K2Cr2O7 (P-1): theory against experiment

### Formation energy
| source | value | notes |
|---|---|---|
| experiment | -2061.5 kJ/mol, or -1.9424 eV/atom | formation enthalpy, 298.15 K |
| experiment | -2062 kJ/mol, or -1.943 eV/atom | formation enthalpy, 298 K |
| r²SCAN | -2.03 eV/atom | calculated |

### Volume
| source | value | notes |
|---|---|---|
| experiment | 16.42 Å³/atom | diffraction |
| experiment | 16.50 Å³/atom | 296 K, diffraction |
| experiment | 16.49 Å³/atom | 296 K, diffraction |
| r²SCAN | 16.37 Å³/atom | calculated |

### Cohesive energy
| source | value | notes |
|---|---|---|
| experiment | 4777.4 kJ/mol, or 4.5013 eV per atom | enthalpy of atomisation at 298 K |
| r²SCAN | 4.63 eV/atom | calculated |